DFT results

Calculations on ZnGaAsS (R3m) with r²SCAN+rVV10 yield a shear modulus of 42 GPa and a Young's modulus (Y) of 106 GPa.
With r²SCAN, we obtain for the (101) surface of orthorhombic Fe3B (Pnma) a vacuum work function of 4.3 eV.
Calculations on monoclinic Ti₆CN₃ (P2₁/m, No. 11) with r²SCAN yield a ρ of 5.09 g/cm³, an E_hull (compound itself excluded from the hull) of 108 meV per atom, a cohesive energy of 6.40 eV/atom and a density of states at the Fermi level of 0.40 per eV per atom.
Calculations on monoclinic Li₂Ta₃N₅ (0 0 1) (C2/m, No. 12) with r²SCAN yield a vacuum work function of 3.1 eV.
With HSE, we obtain for LiSCN (Pnma) a calculated min. direct gap of 4.98 eV.
Calculations on orthorhombic Y₂Cu₂O₅ (Pnma, No. 62) with r²SCAN+U yield a heat of formation of -2.5 eV/atom. In experiments on Y2Cu2O5 (Pna21), the formation enthalpy is -2210 kJ/mol (powder, 298.15 K).
Calculations on alpha-LiAlO₂ (R3̄m, No. 166) with r²SCAN yield a ρ of 3.42 g/cm³, an E_hull (compound itself excluded from the hull) of -82 meV per atom and a cohesive energy of 5.68 eV/atom. When it is measured, the density is 3.41 g/cm³ (α).
Calculations on orthorhombic BaICl (0 0 1) (Pnma, No. 62) with r²SCAN+rVV10 yield an ionization potential (IP) of 6.8 eV.
Calculations on orthorhombic KOH (Cmc2₁, No. 36) with r²SCAN+rVV10 yield a net spin moment of 0.0 μB per atom.
Calculations on tetragonal ordered AlAs₀.₅P₀.₅ (I4̄2d, No. 122) with r²SCAN+rVV10 yield a mean atomic volume of 22 Å³ per atom.
With r²SCAN+rVV10, we obtain for triclinic YSbS₄ (P1̄, No. 2) a net spin moment of 0.0 μB per atom.
Calculations on orthorhombic C₄H₆O₃N₂ (P2₁2₁2₁, No. 19) with evGW0 yield a calculated E_g of 7.3 eV.
With r²SCAN, we obtain for triclinic Rb₂Li₂SiO₄ (0 1 1) (P1̄, No. 2) a specific surface energy of 0.5 J/m2.
Calculations on t-HfO₂ with r²SCAN yield a mean atomic volume of 11 Å³ per atom. Experimentally, HfO2 (P21/c) has a volume of 11.53 Å³/atom (diffraction).
Calculations on monoclinic LiPH₂Se₂ (C2/m, No. 12) with r²SCAN yield a heat of formation of -0.4 eV/atom.
Calculations on monoclinic Ti₂VO₅ (C2/c, No. 15) with HSE yield a maximum local moment m_max of 2.07 μB, a spontaneous magnetization of 0.00 T and a ferromagnetic stabilization energy relative to the lowest competing magnetic order of -15 meV per magnetic atom.